{"compound": "ilmenite NiTiO3", "space_group": "R-3", "system": "Pb substituting for Ti, 1 in 8", "method": "GGA-PBEsol", "remark": "not the ground state", "calculated widest band gap in the vicinity of the Fermi level [eV]": 0.666, "calculated HOMO-LUMO energy gap ΔE_HL [eV]": 0.666}
{"compound": "CdHgSTe", "space_group": "I2₁2₁2₁, orthorhombic", "system": "neutral V_S, 32-atom cell", "method": "HSEsol", "calculated widest band gap in the vicinity of the Fermi level [eV]": 1.143, "calculated HOMO-LUMO energy gap ΔE_HL [eV]": 1.143}
{"compound": "LaSbO₄", "space_group": "C2/c, monoclinic", "method": "DD-PBE0", "calculated widest band gap in the vicinity of the Fermi level [eV]": 4.875, "calculated HOMO-LUMO energy gap ΔE_HL [eV]": 4.875}
{"compound": "Hf₃Zr₂S₉Se", "space_group": "P3m1, trigonal", "system": "neutral V_S (site 8 of 9), 45-atom cell", "method": "rVV10", "remark": "doubtful", "calculated widest band gap in the vicinity of the Fermi level [eV]": 0.705}
{"compound": "MgLa2TiO6", "space_group": "C2/m", "system": "neutral O interstitial, 30-atom cell", "method": "DSH", "calculated widest band gap in the vicinity of the Fermi level [eV]": 6.331, "calculated HOMO-LUMO energy gap ΔE_HL [eV]": 6.331}
{"compound": "Sc₃In₃Al₂N₈", "space_group": "P3m1, trigonal", "system": "neutral Sc_Al (site 1 of 2), 32-atom cell", "method": "r²SCAN", "calculated widest band gap in the vicinity of the Fermi level [eV]": 2.209, "calculated HOMO-LUMO energy gap ΔE_HL [eV]": 2.209}
{"compound": "Al₂PSb", "space_group": "I4̄2d, tetragonal", "system": "As_Sb, 1 in 16", "method": "RS-DDH", "calculated widest band gap in the vicinity of the Fermi level [eV]": 1.798, "calculated HOMO-LUMO energy gap ΔE_HL [eV]": 1.798}
{"compound": "demicheleite-(Br) (BiSBr)", "space_group": "Pnma, orthorhombic", "lab value": "band gap 1.88 eV (SbSI type)", "method": "r²SCAN+rVV10", "calculated widest band gap in the vicinity of the Fermi level [eV]": 2.272, "calculated HOMO-LUMO energy gap ΔE_HL [eV]": 2.272}
{"compound": "Cu₂ZnSiS₄", "space_group": "Pmn2₁, orthorhombic", "lab value": "band gap 3.25 eV (orthorhombic, wurtzite-derived)", "method": "DSH", "calculated widest band gap in the vicinity of the Fermi level [eV]": 3.240, "calculated HOMO-LUMO energy gap ΔE_HL [eV]": 3.240}
{"compound": "InGaZnO4", "space_group": "R3m", "system": "W substituting for In, 1 in 4", "lab value": "undoped InGaZnO4 (phase not stated): band gap 3.4 eV", "method": "HSE", "remark": "doubtful: the moment doesn't fit the electron count, so bands are partly filled on this k-mesh", "calculated widest band gap in the vicinity of the Fermi level [eV]": 2.536, "calculated HOMO-LUMO energy gap ΔE_HL [eV]": 0.000, "net μ_spin per cell [μ_B]": 2.771, "maximum site-projected spin moment [μ_B]": 2.222}
{"compound": "AlB₄N₅", "space_group": "Imm2, orthorhombic", "system": "neutral V_Al, 50-atom cell", "method": "GGA-PBEsol", "calculated widest band gap in the vicinity of the Fermi level [eV]": 2.637, "calculated HOMO-LUMO energy gap ΔE_HL [eV]": 0.233}
{"compound": "stannite Cu₂CdSnSe₄", "system": "As_Cu, 25% As", "lab value": "undoped Cu2CdSnSe4 (I-42m): band gap 0.89 eV", "method": "HSE", "calculated widest band gap in the vicinity of the Fermi level [eV]": 0.649, "calculated HOMO-LUMO energy gap ΔE_HL [eV]": 0.649}
{"compound": "SiN2", "space_group": "Pa-3", "system": "Zn substituting for Si, 1 in 16", "method": "DSH", "calculated widest band gap in the vicinity of the Fermi level [eV]": 5.163, "calculated HOMO-LUMO energy gap ΔE_HL [eV]": 1.492, "net μ_spin per cell [μ_B]": 2, "maximum site-projected spin moment [μ_B]": 0.184}
{"compound": "CaSnO₃", "space_group": "P2₁/c, monoclinic", "system": "neutral V_Ca, 40-atom cell", "lab value": "undoped CaSnO3 (Pnma): band gap 4.4 eV (powder, diffuse reflectance)", "method": "HSE", "calculated widest band gap in the vicinity of the Fermi level [eV]": 2.415, "calculated HOMO-LUMO energy gap ΔE_HL [eV]": 0.409, "net μ_spin per cell [μ_B]": 2, "maximum site-projected spin moment [μ_B]": 0.673}
{"compound": "BaGa₂O₄", "space_group": "Ama2, orthorhombic", "system": "neutral V_Ga, 42-atom cell", "method": "r²SCAN+rVV10", "calculated widest band gap in the vicinity of the Fermi level [eV]": 2.152, "calculated HOMO-LUMO energy gap ΔE_HL [eV]": 0.608}
{"compound": "Sr2SnO4", "space_group": "Cmce", "system": "Ge substituting for Sn, 1 in 4", "lab value": "undoped Sr2SnO4 (Cmce): optical gap 4.6 eV (roughly, at an unstated temperature, by optical absorption)", "method": "GGA-PBEsol", "calculated widest band gap in the vicinity of the Fermi level [eV]": 2.905, "calculated HOMO-LUMO energy gap ΔE_HL [eV]": 2.905}
{"compound": "rhombohedral BaTiO₃", "space_group": "R3m, rhombohedral", "system": "Y_Ba, 1 in 7", "lab value": "undoped BaTiO3 (tetragonal, P4mm): band gap 3.3 eV", "method": "rev-vdW-DF2", "calculated widest band gap in the vicinity of the Fermi level [eV]": 2.027, "calculated HOMO-LUMO energy gap ΔE_HL [eV]": 0.000}
{"compound": "BeAg₂SnSe₄", "space_group": "I4̄2m, tetragonal", "system": "Zn_Be, 1 in 4", "method": "HSEsol", "calculated widest band gap in the vicinity of the Fermi level [eV]": 0.632, "calculated HOMO-LUMO energy gap ΔE_HL [eV]": 0.632}
{"compound": "Cd5Zn2Te7", "space_group": "R3m", "system": "Bi substituting for Te (site 5 of 7), 1 in 21", "method": "HSE", "remark": "doubtful: the k-mesh, or the interpolation on it, may be too coarse", "calculated widest band gap in the vicinity of the Fermi level [eV]": 0.966, "net μ_spin per cell [μ_B]": 0.000, "maximum site-projected spin moment [μ_B]": 0.000}
{"compound": "SrMoO₄", "space_group": "C2/c, monoclinic", "system": "Au_Mo, 1 in 4", "method": "r²SCAN", "remark": "doubtful: two programs disagree under PBEsol", "calculated widest band gap in the vicinity of the Fermi level [eV]": 1.481}
{"compound": "Ba₃SeF₃", "space_group": "R3̄, rhombohedral", "system": "Te_Se, 1 in 4", "method": "HSE", "calculated widest band gap in the vicinity of the Fermi level [eV]": 2.365, "calculated HOMO-LUMO energy gap ΔE_HL [eV]": 0.912}
{"compound": "KMgCl₃", "space_group": "P4/mbm, tetragonal", "system": "Se_Cl (4-fold site), 1 in 24", "method": "HSE", "calculated widest band gap in the vicinity of the Fermi level [eV]": 2.815, "calculated HOMO-LUMO energy gap ΔE_HL [eV]": 1.718, "net μ_spin per cell [μ_B]": 1, "maximum site-projected spin moment [μ_B]": 0.628}
{"compound": "BaMgLaRuO₆", "space_group": "I4̄, tetragonal", "system": "Sr_Ba, 1 in 4", "method": "evGW0@r²SCAN", "remark": "not the ground state", "calculated widest band gap in the vicinity of the Fermi level [eV]": 2.374, "calculated HOMO-LUMO energy gap ΔE_HL [eV]": 2.374}
{"compound": "tusionite (MnB₂SnO₆)", "system": "Ni_B, 1 in 8", "method": "HSE", "calculated widest band gap in the vicinity of the Fermi level [eV]": 2.880, "calculated HOMO-LUMO energy gap ΔE_HL [eV]": 0.000, "net μ_spin per cell [μ_B]": 21, "maximum site-projected spin moment [μ_B]": 4.500}